{"compound": "tetragonal ordered Hf0.5Zr0.5O2", "space_group": "P-4m2, #115", "method": "DFT-PBE", "lowest zone-center optical phonon frequency (negative if imaginary) [cm⁻¹]": 54.32, "relative permittivity εr (electronic contribution, averaged over directions)": 5.256, "static refractive index n(0) averaged over directions": 2.293, "linear birefringence (e-ray index minus o-ray index)": -0.139}
{"compound": "tetragonal In2Te5", "space_group": "I4/m, #87", "method": "MACE-MPA-0 (machine-learned potential)", "lowest zone-center optical phonon frequency (negative if imaginary) [cm⁻¹]": 37.27}
{"compound": "monoclinic ordered In0.5Ga0.25Al0.25P", "space_group": "Cm, #8", "system": "-2% biaxial strain in the (001) plane", "method": "DFT-PBEsol", "lowest zone-center optical phonon frequency (negative if imaginary) [cm⁻¹]": 51.22}
{"compound": "hexagonal MnS", "space_group": "P63/mmc, #194", "method": "DFT (LDA)", "remark": "not the ground state", "lowest zone-center optical phonon frequency (negative if imaginary) [cm⁻¹]": 167.8}
{"compound": "tetragonal Ni3Pd3FeMn", "space_group": "P-4m2, #115", "method": "PET-OMat-S (machine-learned potential)", "lowest zone-center optical phonon frequency (negative if imaginary) [cm⁻¹]": 108.0}
{"compound": "orthorhombic AlGa2PAs2", "space_group": "Imm2, #44", "method": "DFT (LDA)", "lowest zone-center optical phonon frequency (negative if imaginary) [cm⁻¹]": 77.48}
{"compound": "trigonal MoMnPAs", "space_group": "P3m1, #156", "method": "MACE-MPA-0 (machine-learned potential)", "remark": "not the ground state", "lowest zone-center optical phonon frequency (negative if imaginary) [cm⁻¹]": 173.9}
{"compound": "Ge8S2Se3Te3", "space_group": "Pmm2", "method": "SevenNet-0 (machine-learned potential)", "lowest zone-center optical phonon frequency (negative if imaginary) [cm⁻¹]": -142.3}
{"compound": "tetragonal AlMnMo", "space_group": "I4mm, #107", "method": "PET-OMat-S (machine-learned potential)", "lowest zone-center optical phonon frequency (negative if imaginary) [cm⁻¹]": 242.0}
{"compound": "monoclinic NiCo3Fe", "space_group": "Cm, #8", "method": "EAM (force field)", "lowest zone-center optical phonon frequency (negative if imaginary) [cm⁻¹]": 139.8}
{"compound": "Cd3Se2Te", "space_group": "P3m1", "system": "+1% biaxial strain in the (0001) plane", "method": "MACE-MPA-0+D3(BJ) (machine-learned potential)", "lowest zone-center optical phonon frequency (negative if imaginary) [cm⁻¹]": 25.82}
{"compound": "cubic FeMn2Si", "space_group": "Fm-3m, #225", "method": "SevenNet-l3i5 (machine-learned potential)", "remark": "not the ground state", "lowest zone-center optical phonon frequency (negative if imaginary) [cm⁻¹]": 176.8}
{"compound": "beta-AlPt", "system": "+0.75% biaxial strain in the (001) plane", "method": "MEAM (force field)", "lowest zone-center optical phonon frequency (negative if imaginary) [cm⁻¹]": 348.2}
{"compound": "VW2Ge3Si3", "space_group": "Cm", "method": "PET-MAD-S 1.6 (machine-learned potential)", "lowest zone-center optical phonon frequency (negative if imaginary) [cm⁻¹]": 130.4}
{"compound": "cubic C", "space_group": "Fd-3m, #227", "system": "-2% uniaxial strain along [001]", "method": "non-SCC DFTB (tight binding)", "lowest zone-center optical phonon frequency (negative if imaginary) [cm⁻¹]": 1391}
{"compound": "wurtzite BAs", "space_group": "P63mc, #186", "method": "DFT-PBE", "lowest zone-center optical phonon frequency (negative if imaginary) [cm⁻¹]": 132.8, "relative permittivity εr (electronic contribution, averaged over directions)": 9.682}
{"compound": "orthorhombic GeSi2", "space_group": "Imm2, #44", "system": "+1.6% biaxial strain in the (001) plane, other dimensions held", "method": "DFT-r2SCAN", "lowest zone-center optical phonon frequency (negative if imaginary) [cm⁻¹]": 109.2}
{"compound": "rhombohedral AlYO3", "space_group": "R-3, #148", "method": "DFT (LDA)", "lowest zone-center optical phonon frequency (negative if imaginary) [cm⁻¹]": 183.9, "relative permittivity εr (electronic contribution, averaged over directions)": 3.995, "static refractive index n(0) averaged over directions": 1.999, "linear birefringence (e-ray index minus o-ray index)": -0.041, "observed": "AlYO3 (Pnma): refractive index = 1.938 (at 589 nm), size of the birefringence = 0.017 (single crystal, at 589 nm); AlYO3 (orthorhombic distorted perovskite (Pbnm), Pnma): electronic permittivity = 3.677 (single crystal, along a, 300 K, spectroscopic ellipsometry)"}
{"compound": "hexagonal PdLi", "space_group": "P-6m2, #187", "system": "+3% biaxial strain in the (10-10) plane", "method": "DFT-PBEsol", "lowest zone-center optical phonon frequency (negative if imaginary) [cm⁻¹]": 152.2}
{"compound": "monoclinic ordered Hf0.5Ti0.5VO4", "space_group": "Cm, #8", "method": "PET-OMat-S (machine-learned potential)", "lowest zone-center optical phonon frequency (negative if imaginary) [cm⁻¹]": -94.52}
{"compound": "cubic perovskite TiBaO3", "method": "DFT (LDA)", "lowest zone-center optical phonon frequency (negative if imaginary) [cm⁻¹]": -154.5, "relative permittivity εr (electronic contribution, averaged over directions)": 6.801, "static refractive index n(0) averaged over directions": 2.608, "linear birefringence (e-ray index minus o-ray index)": 0.000, "observed": "refractive index = 2.4 (cubic, single crystal, approximate, above Curie point, interferometry); TiBaO3 (P4mm): electronic permittivity = 5.76 (approximate, square of visible refractive index 2.4), size of the birefringence = 0.064 (single crystal, at 600 nm)"}
{"compound": "tetragonal ordered Hf0.25Zr0.75O2", "space_group": "I-42m, #121", "system": "at 6 GPa", "method": "DFT-r2SCAN", "lowest zone-center optical phonon frequency (negative if imaginary) [cm⁻¹]": 98.53}
{"compound": "monoclinic Al2Ga2N3Sb", "space_group": "Pm, #6", "method": "DFT-PBEsol", "lowest zone-center optical phonon frequency (negative if imaginary) [cm⁻¹]": 74.89}
{"compound": "cubic ordered Si0.5Sn0.5", "space_group": "Fm-3m, #225", "system": "+1.5% biaxial strain in the (001) plane", "method": "GFN1-xTB (tight binding)", "lowest zone-center optical phonon frequency (negative if imaginary) [cm⁻¹]": 283.0}
{"compound": "Cd3S2Te", "space_group": "P-3m1", "method": "DFT (LDA)", "lowest zone-center optical phonon frequency (negative if imaginary) [cm⁻¹]": 59.34}
{"compound": "Fe2CoCu", "space_group": "P2/m", "method": "PET-OMat-S (machine-learned potential)", "lowest zone-center optical phonon frequency (negative if imaginary) [cm⁻¹]": 118.8}
{"compound": "trigonal ordered In0.25Ga0.75S", "space_group": "P3m1, #156", "method": "SevenNet-0+D3(BJ) (machine-learned potential)", "lowest zone-center optical phonon frequency (negative if imaginary) [cm⁻¹]": 19.01}
{"compound": "Ti2CO2", "space_group": "I-4m2", "system": "+1% uniaxial strain along [100]", "method": "DFT-PBEsol", "lowest zone-center optical phonon frequency (negative if imaginary) [cm⁻¹]": 162.9}
{"compound": "orthorhombic GaB2N3", "space_group": "Imm2, #44", "system": "+0.8% biaxial strain in the (001) plane", "method": "DFT-PBEsol", "lowest zone-center optical phonon frequency (negative if imaginary) [cm⁻¹]": 279.2, "relative permittivity εr (electronic contribution, averaged over directions)": 5.243, "static refractive index n(0) averaged over directions": 2.290}
{"compound": "trigonal Sn2ZnNi", "space_group": "P-3m1, #164", "system": "-3% biaxial strain in the (0001) plane", "method": "DFT (LDA)", "lowest zone-center optical phonon frequency (negative if imaginary) [cm⁻¹]": 149.3}
{"compound": "tetragonal SnPbO2", "space_group": "P4mm, #99", "system": "-1% uniaxial strain along [001]", "method": "PBE+D3", "lowest zone-center optical phonon frequency (negative if imaginary) [cm⁻¹]": 95.13}
{"compound": "trigonal ordered Cd0.5Zn0.5Te", "space_group": "P3m1, #156", "system": "-1.5% uniaxial strain along [11-20]", "method": "DFT-PBEsol", "lowest zone-center optical phonon frequency (negative if imaginary) [cm⁻¹]": 31.93}